First-principles data

When unstrained SiC (3C, F-43m) is measured, the hole mass is 0.45 m_e.
Task: estimate the GGA-PBE result for zinc-blende SiC (+1.2% shear, axes [001] and [110]).
Answer: directionally averaged hole effective mass (harmonic mean) 0.487 m₀, elastic strain energy 1.180 meV per atom and shear stress 2.852 GPa

In the lab, BP (F-43m) shows a volume of 11.68 Å³/atom (diffraction).
Q: What does PET-OMAD-S (machine-learned potential) give for c-BP?
A: The mean atomic volume is 11.5 A^3/atom.